First-principles data

formula; space group; system; theory; volume [Å³/atom]; experiment
distrontium iridium tetroxide; P4/mmm; under biaxial strain of -2% in the (100) plane; r²SCAN; 15.9; unstrained Sr2IrO4 (I41/acd): volume 13.89 Å³/atom (diffraction)
ReCl6; P-31m; -1% biaxial strain in the (0001) plane; rev-vdW-DF2; 23.2; -
LaMn2SiN; Cmcm; -1.5% uniaxial strain along [100]; PET-OMat-S (machine-learned potential); 14.7; -
KP3O8; C2/m; -; SCAN+rVV10; 11.9; -